1. AgZnSO4F in C2/c, on the lattice of NaZnSO4F: r2SCAN meta-GGA (remark: without LO-TO splitting) highest zone-center phonon frequency 1126 cm-1
2. alpha-tantalum: DFT-LDA density of states within about 0.2 eV of the Fermi level 1.297 states/eV per atom, mean Fermi velocity 6.275 10⁵ m/s, Drude plasma energy (mean over directions) 9.459 eV, resistivity times mean free path, ρλ (mean over directions) 3.971 10⁻¹⁶ Ω m²; vs measured: plasma energy = 7.2 eV (295 K, Drude fit)
3. MgScMoO4 (magnesium scandium molybdenum oxide) in Imma: r2SCAN+D3(BJ) formation energy -2.77 eV/atom
4. CaYLiS3 in C2/m: HSE06 hybrid DFT density 3.040 g/cm³, mean distance to the nearest neighbour 2.641 Å, lattice constant a 16.75 Å, lattice constant b 3.863 Å, lattice constant c 8.087 Å, β of the conventional cell 104.3 °
5. Cd6ZnSe7 in R3m: DFT (PBEsol) (remark: without LO-TO splitting) highest zone-center phonon frequency 222 cm-1
6. Ta3NbTi2C6 (tantalum niobium titanium carbide) in P3m1: DFT-LDA density of states within about 0.4 eV of the Fermi level 0.310 states/eV per atom
7. Cu2CdSiSeTe3 in Cm, -1% uniaxial strain along [100]: HISS calculated smallest direct gap 1.729 eV, energy relative to the unstrained cell 0.582 meV/atom, uniaxial stress, positive in tension -0.699 GPa
8. Cs3TeO4Cl in P-43m: DFT (PBEsol) static dielectric constant 8.9
9. Zr4GaSnN2 (zirconium gallium tin nitride) in P-6m2: MACE-MPA-0 (machine-learned potential) elastic constant C44 84.63 GPa, Poisson's ratio (Hill average) 0.292, longitudinal speed of sound in a polycrystal 5.916 km/s, transverse speed of sound in a polycrystal 3.205 km/s, elastic Debye temperature 415.8 K
10. Sc2O2IBr in C2/m: r2SCAN+D3(BJ)-ATM volume 21.3 Å³/atom
11. Li2HgSiSe4 in I-42m: DFT (PBEsol) bulk modulus 38 GPa
12. 2H-tungsten disulfide in P63/mmc, at 4.5 GPa: MACE-MPA-0+D3(BJ) (machine-learned potential) volume 16.8 Å³/atom; vs measured: WS2 (P63/mmc) at ambient pressure: volume = 17.68 Å³/atom (diffraction)
13. intermetallic HfTi2 in P-6m2: HSE06 hybrid DFT formation energy 0.11 eV/atom
14. Mg7Sb (magnesium antimonide) in P-6m2: DFT (PBEsol) phonon-limited resistivity at 300 K 26.5 μΩ cm
15. LaZrNi2Ge2 in P-3m1: SevenNet-0 (machine-learned potential) bulk modulus 108 GPa
16. Zn3Se2Te in Imm2, -3% biaxial strain in the (001) plane: r2SCAN meta-GGA lowest optical phonon at the zone centre (negative if imaginary) 56.91 cm⁻¹, mean electronic relative permittivity 6.955, long-wavelength refractive index (mean over directions) 2.637